First-principles data

In1 S1 Ti2 [#166] was studied in r²SCAN+SOC (remark: doubtful: it includes the strain energy of another functional's geometry), where its E_f equals -0.88 eV per atom.

Within DFT (PBEsol), Cd1 Hg4 S2 Se3 [#8] is found to have an E_f of -0.27 eV per atom.

In experiments on Li2O (anti-fluorite, Fm-3m), the formation enthalpy is -142.6 kcal/mol (298 K). Li2O [P42/mnm] was studied in DFT (PBEsol), where its E_f equals -1.81 eV per atom.

Within r²SCAN+rVV10, C6 Ir1 N2 P4 Rh1 Sr6 [#6] is found to have an E_f of -0.48 eV per atom.

Within r2SCAN meta-GGA, LiPoO2Br [P21/m] is found to have an E_f of -1.41 eV per atom.

La1 P1 Sc1 [#139] was studied in DFT (PBEsol), where its E_f equals -1.09 eV per atom.

Co3GaIn3 [R-3m] was studied in SevenNet-l3i5 (machine-learned potential), where its E_f equals -0.01 eV per atom.

C7 Hf2 Ta3 V2 [#160] was studied in PET-OMat-S (machine-learned potential), where its E_f equals -0.69 eV per atom.

Experimentally, F6 Li1 P1 (R-3) has a formation enthalpy of -2296 kJ/mol (298.15 K). F6 Li1 P1 [#225] was studied in DFT (PBEsol), where its E_f equals -2.79 eV per atom.

Within DFT-LDA, Sc1 Te3 [#63] (remark: doubtful: it includes the strain energy of another functional's geometry) is found to have an E_f of -0.74 eV per atom.

Ge3 Se4 Sn2 Te1 [#8] was studied in DFT-LDA (remark: doubtful: it includes the strain energy of another functional's geometry), where its E_f equals -0.26 eV per atom.

Within DFT (PBEsol), Al3 Co2 Ir1 Rh3 Ti3 [#44] is found to have an E_f of -0.85 eV per atom.

NiAsO4 [I41md] was studied in r²SCAN+rVV10, where its E_f equals -1.25 eV per atom.

Within DFT-LDA, Ag1 Al2 Au1 [#2] (remark: doubtful: it includes the strain energy of another functional's geometry) is found to have an E_f of -0.28 eV per atom.

Co2 Ge4 Ni1 Pt1 [#6] was studied in r2SCAN meta-GGA, where its E_f equals -0.25 eV per atom.

B1 Br1 Cl4 La4 [#12] was studied in PET-MAD-S 1.6 (machine-learned potential), where its E_f equals -1.96 eV per atom.

Within DFT (PBEsol), C3 O1 S1 Ti6 [#5] is found to have an E_f of -1.34 eV per atom.

Within SOGGA, Bi1 C2 La6 Sb1 [#225] is found to have an E_f of -0.53 eV per atom.

Br4 Pb6 Se1 Te3 [#1] was studied in rev-vdW-DF2 (remark: doubtful: it includes the strain energy of another functional's geometry), where its E_f equals -0.70 eV per atom.

Ag5 Cu4 [#69] was studied in optPBE-vdW (remark: doubtful: it includes the strain energy of another functional's geometry), where its E_f equals 0.05 eV per atom.

Within HSE06 hybrid DFT, Nb1 O5 Ta1 [#129] is found to have an E_f of -2.86 eV per atom.

Within DFT (PBEsol), Sr2Nb2O7 [C2/m] is found to have an E_f of -2.94 eV per atom.

Within r²SCAN+SOC, Ag2Te3 [Immm] (remark: doubtful: it includes the strain energy of another functional's geometry) is found to have an E_f of 0.04 eV per atom.

Cr3 Pt2 W3 [#155] was studied in SevenNet-0 (machine-learned potential), where its E_f equals -0.11 eV per atom.